First-principles data

[DFT (LDA)] Cu2NiSiSe4 in Fmm2: net magnetic moment = 0.00 μB/atom
[DFT (LDA)] Rb3KSeTe in R3m: energy of mixing from Rb4SeTe and K4SeTe in the R-3m structure = 10.59 meV/atom
[DFT (r2SCAN)] Al2VTi5C4 in P3m1: density of states within about 0.4 eV of the Fermi level = 0.345 states/eV per atom
[optB86b-vdW] Cu6ZrSc in P4/mmm: density of states within about 0.2 eV of the Fermi level = 0.901 states/eV per atom
[HSE03] Nb2WMoS4Se4 in Pmm2: density of states within about 0.4 eV of the Fermi level = 0.389 states/eV per atom
[hybrid DFT (HSE06)] HfAl2PbSe6 in R-3 (remark: doubtful): hole mass (harmonic mean over directions) = 0.365 m_e
[MACE-MPA-0 (machine-learned potential)] AlCuPdIr in F-43m, -1% uniaxial deformation along [110] (remark: without LO-TO splitting): highest zone-center phonon frequency = 265 cm-1
[DFT-PBEsol] Ga5Sb3Te3 in Pmm2: volume = 29.8 Å³/atom
[hybrid DFT (HSE06)] wolframite-type WNiO4, biaxially strained by +2% in the (001) plane, cell otherwise fixed (remark: not the ground state; without LO-TO splitting): highest zone-center phonon frequency = 892 cm-1; vs lab value: unstrained WNiO4 (P2/c): highest zone-centre phonon = 887 cm⁻¹ (powder, Raman scattering)
[hybrid DFT (HSE06)] MgZr2Ge in P4/mmm: lowest optical phonon at the zone centre (negative if imaginary) = 135.0 cm⁻¹
[DFT-PBEsol] NbCuO3 in C2/m, biaxial ε_∥ = +1%, (001) plane: lowest optical phonon at the zone centre (negative if imaginary) = 35.66 cm⁻¹
[GAM] CsNO2 in Imm2: computed smallest direct gap = 2.656 eV